Calculated properties

Ru-Rh-Ni-Al compound Ru2RhNiAl4 (Pmm2), [100] axis strained uniaxially by -1%
functional: PBEsol
room-temperature resistivity: 5.4 μΩ cm

molybdenum carbide (Mo2C) (P-31m)
functional: PBEsol
room-temperature resistivity: 41.0 μΩ cm
experiment: Mo2C (phase not stated): resistivity 71 μΩ cm

ZrWGe (P-62m), on the lattice of TiWGe
functional: r2SCAN
room-temperature resistivity: 91.0 μΩ cm

Nb-Pd compound Nb3Pd (Pm-3n)
functional: PBEsol
remark: doubtful
room-temperature resistivity: 244.2 μΩ cm

Ti-Ta-Mo compound TiTa2Mo6 (P-31m)
functional: PBEsol
room-temperature resistivity: 7.5 μΩ cm

Zr6CN5 (P-31m), lattice fixed to that of Nb6CN5
functional: PBEsol
room-temperature resistivity: 12.9 μΩ cm

Mo-Ag compound MoAg (Amm2)
functional: PBEsol
room-temperature resistivity: 60.8 μΩ cm

Zr-Cu-Al compound ZrCuAl (P-6m2)
functional: r2SCAN
room-temperature resistivity: 44.9 μΩ cm

Zn-La-Pt-Au compound ZnLaPtAu (R3m), lattice fixed to that of MgLaPtAu
functional: PBEsol
room-temperature resistivity: 20.2 μΩ cm

strontium gold germanide (Sr2AuGe) (Amm2), lattice fixed to that of Sr2IrGe
functional: r2SCAN
room-temperature resistivity: 57.2 μΩ cm

hafnium titanium carbide (Hf3TiC4) (Pm-3m)
functional: PBEsol
room-temperature resistivity: 16.9 μΩ cm

CaNiCu4 (P-6m2)
functional: r2SCAN
room-temperature resistivity: 7.3 μΩ cm

Sc3Os3Ge2Si (P-62m)
functional: r2SCAN
room-temperature resistivity: 102.3 μΩ cm

Mg-Sc-Cu compound MgScCu (I4mm)
functional: r2SCAN
room-temperature resistivity: 17.2 μΩ cm

SrRhGe2Si (I4mm)
functional: r2SCAN
room-temperature resistivity: 25.2 μΩ cm

YZrNi4Al2 (P-6m2), on the lattice of ScZrNi4Al2
functional: r2SCAN
room-temperature resistivity: 23.0 μΩ cm

ruthenium gallium germanide (Ru2Ga2Ge) (P-3m1)
functional: PBEsol
room-temperature resistivity: 26.0 μΩ cm

niobium oxide (NbO) (Pm-3m), 10 GPa
functional: PBEsol
room-temperature resistivity: 12.8 μΩ cm
experiment: NbO (NaCl type, Pm-3m) at ambient pressure: resistivity 13 μΩ cm (300 K)

Lu4SnN2S (P-6m2), lattice fixed to that of Sc4SnN2S
functional: PBEsol
room-temperature resistivity: 13.5 μΩ cm

Sc-Rh-Zn-Ga compound Sc2Rh4ZnGa (P4/mmm)
functional: r2SCAN
room-temperature resistivity: 9.5 μΩ cm

magnesium molybdenum aluminum carbide (MgMo4AlC2) (P-6m2)
functional: r2SCAN
room-temperature resistivity: 19.6 μΩ cm

Zr2AgIn (Pmm2)
functional: r2SCAN
room-temperature resistivity: 50.0 μΩ cm

Ta-W-Ru compound Ta4W2Ru3 (P-3m1)
functional: PBEsol
room-temperature resistivity: 57.4 μΩ cm

AgAl3 (P21/m)
functional: PBEsol
room-temperature resistivity: 6.9 μΩ cm

Ba-Au-Ga compound BaAuGa3 (I4mm)
functional: PBEsol
room-temperature resistivity: 21.5 μΩ cm

ZrTi3C2S2 (P3m1)
functional: PBEsol
room-temperature resistivity: 15.4 μΩ cm

Mg-Zn-Al compound Mg4ZnAl (I422)
functional: r2SCAN
room-temperature resistivity: 8.2 μΩ cm

Y-Zr-Rh compound YZr2Rh (P4mm)
functional: r2SCAN
room-temperature resistivity: 96.5 μΩ cm

W-Mo compound W3Mo (Cmcm)
functional: r2SCAN
room-temperature resistivity: 5.5 μΩ cm

titanium molybdenum nitride (TiMo2N) (P4/nmm)
functional: r2SCAN
room-temperature resistivity: 36.5 μΩ cm

B20 PtAl
functional: PBEsol
room-temperature resistivity: 23.8 μΩ cm
experiment: resistivity 51 μΩ cm (cubic chiral B20 (FeSi type), single crystal, 300 K, electrical transport)

Mg-Pd-Ga compound MgPd2Ga (P63/mmc)
functional: r2SCAN
room-temperature resistivity: 9.8 μΩ cm